Calculated properties

Compound & Space group & System & Theory & Remark & Result & measured \\
\hline
Co2Cu3 & C2/m & - & HSE06 & - & calculated band gap 0.00 eV & - \\
Ge$_{2}$Nb$_{3}$ & P4/mbm & (100) slab, film thickness 10.2 Å & HSE03 & - & average DOS within approximately ±0.2 eV of the Fermi level 0.485 states/eV per atom & - \\
Al$_{4}$CoCuRu$_{2}$ & P4mm & - & PET-OMat-S (machine-learned potential) & without LO-TO splitting & highest Γ-point phonon frequency 373 cm⁻¹ & - \\
thulium & - & (001)-oriented film, about 8 Å thick, with yttrium in place of the outermost thulium & r²SCAN & doubtful & net spin moment 0.33 μ_B/atom & - \\
Al$_{4}$AsInPSb$_{3}$ & Cm & - & HSE06 & - & mixing enthalpy with respect to Imm2 InAl$_{4}$AsSb$_{4}$ and Imm2 InAl$_{4}$AsP$_{4}$ 31.01 meV/atom & - \\
Ag$_{2}$GeTe$_{4}$Zn & I$\bar{4}$2m & - & HSE06 & - & average DOS within approximately ±0.4 eV of the Fermi level 0.046 states/eV per atom & - \\
MgNi$_{6}$P$_{4}$ & P$\bar{6}$m2 & - & MACE-MPA-0 (machine-learned potential) & - & bulk modulus 148 GPa & - \\
MgMn2SnO6 & R3 & neutral Sn-on-Mn antisite (site 1 of 2), 40-atom cell, from the pure elements & r2SCAN+rVV10 & - & defect formation energy 0.99 eV & - \\
Ge$_{2}$Ti$_{2}$V & P4/mbm & (101) slab, film thickness 10.8 Å & vdW-DF2 & - & work function φ 4.32 eV & - \\
ScHfN2 & P4/mmm & (110) surface, 6.7 Å film & PET-OMat-S (machine-learned potential) & - & γ$_{surf}$ 1.25 J/m² & - \\
tantalum tetratelluride & C2/c & Ga$_{\mathrm{Ta}}$ defect, 1 out of 6 & r²SCAN & - & ΔE$_{sub}$ 1.92 eV & - \\
Ta3WMo2 & Cmmm & (100) surface, 4.6 Å film & r²SCAN & - & average distance from each atom to its closest neighbor 2.655 Å; separation of the film's two opposite outermost atomic planes 2.327 Å; separation of the closest pair of atoms 2.551 Å & - \\
LaTi$_{2}$Zn$_{9}$ & C2/m & V$_{\mathrm{Ti}}^{0}$ defect, 36-atom host supercell & HSE06 & - & average DOS within approximately ±0.4 eV of the Fermi level 0.323 states/eV per atom; spin polarization near the Fermi level -8.23 %; net magnetic moment of the simulation cell (spin only) 7.304 μB; largest atomic spin magnetic moment 1.191 μB & - \\
wolframite-type ScNbO4 & P2/c & Gd substituting for Nb, 1 in 4 & PBEsol & - & calculated largest energy gap near the Fermi level 3.148 eV; calculated gap between the highest occupied and lowest unoccupied levels 0.000 eV & ScNbO4 (P2/c): optical gap 4.8 eV (from a fit with excitons, not a Tauc plot, at room temperature, by diffuse reflectance, on a powder) \\
S$_{6}$Y$_{5}$ & C2/m & - & HISS & - & average DOS within approximately ±0.4 eV of the Fermi level 0.305 states/eV per atom & - \\
NOZr$_{6}$ & R$\bar{3}$ & V$_{\mathrm{N}}^{0}$ defect, 32-atom supercell, referenced to the pure elements & r2SCAN+rVV10 & - & defect formation energy 4.26 eV & - \\
Au$_{4}$BaLa & I$\bar{4}$m2 & (100) slab, film thickness 4.2 Å & HSE06 & - & calculated band gap 0.00 eV & - \\
Co$_{2}$La$_{2}$Lu$_{2}$Sn$_{5}$ & Cm & - & LDA & doubtful: it includes the strain energy of another functional's geometry & mixing enthalpy with respect to C2/m Lu$_{4}$Co$_{2}$Sn$_{5}$ and C2/m La$_{4}$Co$_{2}$Sn$_{5}$ 23.78 meV/atom & - \\
Ag$_{4}$Cu & I4/mmm & - & rev-vdW-DF2 & - & average DOS within approximately ±0.4 eV of the Fermi level 0.261 states/eV per atom & - \\
CaS$_{2}$Se$_{2}$Sr & Pnc2 & - & vdW-DF-cx & - & harmonic average of the effective mass of holes over crystal directions 0.474 m₀; mixing enthalpy with respect to P4/nbm SrCaSe$_{4}$ and P4/nbm SrCaS$_{4}$ 21.36 meV/atom & - \\
A15 GeMo$_{3}$ & - & Bi$_{\mathrm{Mo}}$ defect, 1 out of 24 & PET-MAD-S 1.6 (machine-learned potential) & - & ΔE$_{sub}$ 4.39 eV & - \\
Lu3BiO3 & C2/m & Sn substituting for Bi, 1 in 4 & HSE06 & - & calculated gap between the highest occupied and lowest unoccupied levels 0.000 eV & - \\
Hf$_{4}$Se$_{8}$SnTe$_{2}$ & P3m1 & As$_{\mathrm{Te}}$ defect (site 1 of 2), 1 out of 6 & r²SCAN & - & average DOS within approximately ±0.4 eV of the Fermi level 0.110 states/eV per atom & - \\
CrPt & P4/mmm & Cr$_{\mathrm{Pt}}^{0}$ defect, 32-atom host supercell & PBEsol & not the ground state & mean radial shift ⟨Δr⟩ of the defect's first neighbours (negative if inward) -0.089 Å; maximum atomic displacement in the host lattice 0.136 Å & - \\